First-principles data

We ran r2SCAN on FePaSb (100) in F4̄3m and found that its surface energy per unit area is 0.92 J m⁻².
We ran r2SCAN on AlB₂Co₂ in Cmmm and found that its K0 is 229 GPa.
We ran r2SCAN on Ir2Sn3 in P-3m1 and found that its crystal density is 12.36 g/cm^3, its E_compound − E_competing phases is 147 meV/atom, its cohesive energy is 4.94 eV/atom and its DOS at EF is 0.30 per eV per atom.
When SrV10O15 in Cmce is calculated with r²SCAN+U, the atomic volume is 10.7 Å^3/atom. Experiment gives SrV10O15 (Cmce) a volume of 10.29 Å³/atom (diffraction).
When silicon diselenide (112) in I4̄2d is calculated with r²SCAN+rVV10, the surface energy per unit area is 0.72 J m⁻².
We ran HSE06+D3 on Al₂MgSe₄ in R3̄m and found that its ΔHf is -1.10 eV/atom.
When BeCaSi in P6₃/mmc is calculated with r²SCAN+rVV10, the ΔHf is -0.41 eV/atom.
We ran phonons at Γ and the response to a field (r²SCAN) on AuCuSiTe₄Zn in I4̄ (temperature: 600, bands: hse06, carriers: holes, doping: 19) and found that its AMSET input static dielectric constant ε0 is 15.1 and its ħω_po is 15 meV.
We ran HSE06 on Ba₂Nb₂O₁₂TiW in P1 and found that its computed bandgap is 3.89 eV.
When Bi₆CaS₄ in R3̄m is calculated with r2SCAN, the modulus of rigidity (G) is 14 GPa and the Young's modulus is 36 GPa.
We ran Boltzmann equation in PET-MAD, on a structure that the potential relaxed and DFT didn't on Cu₆O₈Th in Fm3̄m (temperature: 300, grain: 50) and found that its direction-averaged κL for 50 nm grains at 300 K from the phonon BTE with an MLIP is 4.61 W/m-K.
When Cu₄LuO₄Sc₃Se₄ in P4mm is calculated with HSE06, the computed bandgap is 2.30 eV.
We ran r2SCAN on Hf₂N₂O (011̄1) in P3̄c1 and found that its surface energy per unit area is 1.86 J m⁻².
We ran r2SCAN on Ba₅FGe₄H₅Pd₂Rh₂ in I4̄m2 and found that its atomic volume is 21.0 Å^3/atom.
When SnMoO2 in C2/m is calculated with r²SCAN, from the optical spectrum, the intraband plasma frequency is 5.17 eV.
When iron palladium (101) in P4/nmm is calculated with r2SCAN, the workfunction is 4.36 eV.